Simulation summary

Task: estimate the MS2 result for silver iodate (space group Pca2_1).
Answer: mean atomic volume 15.4 Å^3/atom
As measured, it has a volume of 15.94 Å³/atom (diffraction).

Q: What does revPBE give for Sr(N3)2 (space group Fddd)?
A: The mean atomic volume is 16.5 Å^3/atom.

Task: estimate the vdW-DF-cx result for Ba2In2Se5 (space group Pbca).
Answer: mean atomic volume 30.1 Å^3/atom
Experiment gives it a volume of 30.57 Å³/atom (diffraction).

Task: estimate the optB86b-vdW result for rock-salt AgCl (space group Fm-3m).
Answer: mean atomic volume 21.0 Å^3/atom
In experiments on AgCl (Fm-3m), the volume is 21.33 Å³/atom (diffraction).